According to GGA-PBE, In4Al4NP7 (Cm) has an energy of formation of -0.36 eV per atom. According to r2SCAN meta-GGA, WMoPt2 (Pm) (+1.5% strain applied along the [001] axis) has a longest distance from W to its first shell of neighbours of 2.932 Å and a mean transverse strain of -0.457 %. At the Stillinger-Weber (force field) level, HgZnSSe (R3m) (-1% biaxial strain in the (0001) plane) shows an energy relative to the unstrained cell of 1.784 meV/atom and a mean in-plane stress, positive in tension of -1.168 GPa. At the DFT-LDA level, AlBN2 (Cm) shows a calculated band gap of 2.33 eV. According to GGA-PBEsol, rock-salt HfC (Fm-3m) (-1% biaxial strain in the (110) plane) has a density of states within about 0.2 eV of the Fermi level of 0.144 states/eV per atom and a mean in-plane stress, positive in tension of -5.822 GPa. According to PBE+D3(BJ), Nb2S3Se (P-6m2) (ordered, space group P-6m2, 15% unlike pairs) has a volume of 19.3 Å³ per atom. Experiment gives Ta2O5 (Pmmm) a volume of 12.73 Å³/atom (diffraction). At the PET-OMat-S (machine-learned potential) level, Ta2O5 (Pmm2) shows a volume of 12.8 Å³ per atom. At the r2SCAN meta-GGA level, a 2D form of Sn2S3Se (uniaxially strained by +3% along a shortest lattice vector) shows an ionization potential of 6.76 eV. According to r2SCAN meta-GGA, RbCoSiO4 (Pnma) has a calculated gap between filled and empty bands at the mesh's k-points, which can be wider than the band gap (0 if under 0.1 eV) of 0.60 eV. At the GGA-PBEsol level, FeNiZnPb (P4mm) shows a density of 10.67 g/cm³, a mean distance to the nearest neighbour of 2.591 Å, a lattice constant a of 3.050 Å, a lattice constant c of 6.474 Å and a mean distance from the Zn site to its 8 nearest neighbours of 2.522 Å. At the GGA-PBEsol level, GaAl3O6 (R3) (+1.5% strain applied along the [0001] axis) shows a mean transverse strain of -0.290 %. According to GGA-PBEsol, CdZnO2 (P-4m2) has an energy of formation of -1.23 eV per atom. At the PET-MAD-S 1.6 (machine-learned potential) level, SnSi7 (P-43m) shows a volume of 21.8 Å³ per atom. At the vdW-DF-cx level, HfPdGe (P4/nmm) shows a density of states within about 0.2 eV of the Fermi level of 0.706 states/eV per atom. At the GGA-PBEsol level, LaInGa2S6 (P4/mmm) shows a volume of 21.2 Å³ per atom. At the LAK level, Hf2AlTiC4 (Pmmm) (+1% strain applied along the [100] axis) shows a calculated band gap of 0.00 eV.